DFT results

| crystal | symmetry | system | theory | result | measured |
|---|---|---|---|---|---|
| Nowotny–Juza lithium zinc phosphide | - | +1.5% uniaxial deformation along [110] | SCAN | computed minimum direct band gap 2.025 eV | - |
| Ba2SrTi3O9 (barium strontium titanium oxide) | P-3m1 | -1% uniaxial deformation along [11-20] | GGA-PBE | volume per atom 12.8 A^3/atom | - |
| ordered GaTe0.5Se0.5 | R3m | - | LDA | computed E_gap 0.25 eV | GaTe0.5Se0.5 (alloy, monoclinic, C2/m): band gap 1.8 eV (nanostructure, photoluminescence) |
| ordered Si0.125Ge0.875 | Amm2 | - | GFN1-xTB (tight binding) | wavenumber of the lowest-lying optical phonon at the Brillouin zone centre (negative if imaginary) 48.41 1/cm | - |
| ZnO | P42/mnm | - | revPBE | computed E_gap 0.90 eV | ZnO (hexagonal): band gap 3.3 eV (4 K, direct) |
| ordered InAs0.5Sb0.5 | R3m | -1% uniaxial deformation along [1-100] | MACE-MPA-0 (machine-learned potential) | E_strain 0.503 meV per atom; applied uniaxial stress (σ > 0 for tension) -0.491 GPa | - |
| GaIn2As2Sb | Cm | (100) in-plane biaxial strain of +0.8% | GGA-PBEsol | volume per atom 28.6 A^3/atom | - |
| Co-Cu-Al compound CoCuAl5 | Cm | - | GGA-PBE | near-Fermi-level density of states (DOS, window half-width ≈ 0.2 eV) 0.445 states/eV per atom | - |